| compound | symmetry | system | observed | functional | remark | result |
|---|---|---|---|---|---|---|
| Br4Cl2Rb2Ti | #139 | - | - | HSE12s | - | calculated direct band gap 2.799 eV |
| CuRhTe4 | #10 | -0.8% uniaxial strain along [100] | - | r2SCAN | - | min. optical phonon freq. at Γ (imag. as negative) 60.93 1/cm |
| FeIr3 | #123 | +3.6% biaxial strain in the (110) plane, other dimensions held | - | PET-OMat-S (machine-learned potential) | - | frequency of the highest optical mode at Γ in the computed cell 190.5 1/cm; strain energy 68.26 meV atom⁻¹; mean in-plane normal stress in the tension-positive convention 21.51 GPa |
| CsS3Si | #2 | - | - | HSE06 | doubtful: the cell's symmetry or starting geometry may have kept it from a lower structure; without LO-TO splitting | highest Γ-point phonon frequency 573 1/cm |
| KClF6 | R-3 | +1.5% uniaxial strain along [11-20] | - | r2SCAN | without LO-TO splitting | highest Γ-point phonon frequency 573 1/cm |
| AsO6SnV | #149 | - | - | PET-OMat-S (machine-learned potential) | not the ground state; without LO-TO splitting | highest Γ-point phonon frequency 632 1/cm |
| NaLi2MoF6 | R-3 | +3% uniaxial strain along [0001] | - | PBEsol | - | total magnetic moment per atom 0.30 μB per atom |
| orthorhombic copper zinc silicon sulfide | - | +2.25% uniaxial strain along [001], other dimensions held | unstrained Cu2ZnSiS4 (wurtz-stannite, Pmn21): smallest direct gap 3.32 eV (300 K) | RS-DDH | - | calculated direct band gap 2.568 eV |
| CaTiF6 | Fm-3m | +2% uniaxial strain along [110], other dimensions held | - | PBEsol | - | strain energy 1.998 meV atom⁻¹; uniaxial tensile stress (negative in compression) 1.801 GPa |
| titanium nitride (TiN) | #187 | on the lattice of MoN | - | LDA | without LO-TO splitting | highest Γ-point phonon frequency 452 1/cm |
| CuLiMgSe4Sn | #82 | - | - | r2SCAN | - | electron band mass 0.17 m_0 |
| In4PSb3 | #160 | on the lattice of Ga4PSb3 | - | HSE06 | doubtful | calculated band gap E_g 0.22 eV |
| Rh2Ga2Ge | P-3m1 | on the lattice of Co2Ga2Ge | - | HSE06 | without LO-TO splitting | highest Γ-point phonon frequency 333 1/cm |
| Au3Fe6Ir2Rh | #12 | - | - | HSE06 | - | total magnetic moment per atom 1.94 μB per atom |
| InPt3 | #194 | - | InPt3 (Pm-3m): volume 15.86 Å³/atom (diffraction) | PET-MAD-S 1.6 (machine-learned potential) | - | V/N 16.3 Å^3/atom |
| Nb5Fe | P4/mmm | +1.6% biaxial strain in the (001) plane, other dimensions held | - | MEAM (force field) | - | strain energy 9.958 meV atom⁻¹; mean in-plane normal stress in the tension-positive convention 5.716 GPa |
| Ag2BeSe2SnTe2 | #5 | - | - | r2SCAN | - | directionally averaged hole effective mass (harmonic mean) 0.240 m_0; frequency of the highest optical mode at Γ in the computed cell 459.7 1/cm; energy relative to the composition-weighted average of BeAg2SnSe4 and BeAg2SnTe4 in their I-4 forms 12.69 meV atom⁻¹ |
| B2GeMo6 | #149 | - | - | PBEsol | - | v_L (polycrystal) 5.669 km s⁻¹; isotropic aggregate V_S 2.856 km s⁻¹; Debye temperature from elastic constants 389.6 K |
| post-perovskite magnesium metagermanate | #63 | - | MgGeO3 (C2/c): volume 10.88 Å³/atom (293 K, diffraction) | PBEsol | - | V/N 9.2 Å^3/atom |
| AlPdPt2 | #127 | - | - | optB88-vdW | - | average DOS within approximately ±0.4 eV of the Fermi level 0.603 states/eV per atom |
| SrRu2P2 | I4/mmm | - | - | LDA | - | V/N 17.4 Å^3/atom |
| Ba6S2Se3Te | #12 | -1% biaxial strain in the (001) plane | - | PBEsol | - | V/N 34.6 Å^3/atom |
| Al2As4Ga3Sb | #160 | - | - | HSE06 | - | V/N 24.1 Å^3/atom |
| Ag4Au3 | #71 | +3.6% uniaxial strain along [010] | - | HSE06 | - | calculated band gap E_g 0.00 eV |
| CsKPdCl4 | Pmmm | - | - | r²SCAN+rVV10 | doubtful: it includes the strain energy of another functional's geometry | heat of formation -1.65 eV atom⁻¹ |
| SnTaGe2 | P3m1 | - | - | PET-OMat-S (machine-learned potential) | - | V/N 24.3 Å^3/atom |
| InAl4As4P | R3m | - | - | r2SCAN | - | electron band mass 0.34 m_0 |
| CrB-type yttrium monosilicide | #63 | -4.5% uniaxial strain along [010], other dimensions held | - | MS2 | - | average DOS within approximately ±0.2 eV of the Fermi level 0.496 states/eV per atom; Fermi velocity averaged over the Fermi surface 4.590 10⁵ m/s |
| YCo2P2 | Fmmm | - | - | LDA | - | average DOS within approximately ±0.4 eV of the Fermi level 0.643 states/eV per atom; spin polarisation in the vicinity of the Fermi level -1.62 %; maximum atom-resolved spin moment 0.499 Bohr magnetons |
| SSeZn2 | #115 | at 4.5 GPa | - | r2SCAN | - | V/N 20.0 Å^3/atom |
| Al2Ga2S5Se | C2 | - | - | SevenNet-l3i5 (machine-learned potential) | without LO-TO splitting | highest Γ-point phonon frequency 389 1/cm |
| NbW2TiC4 | Cmm2 | - | - | PET-OMat-S (machine-learned potential) | - | heat of formation -0.18 eV atom⁻¹ |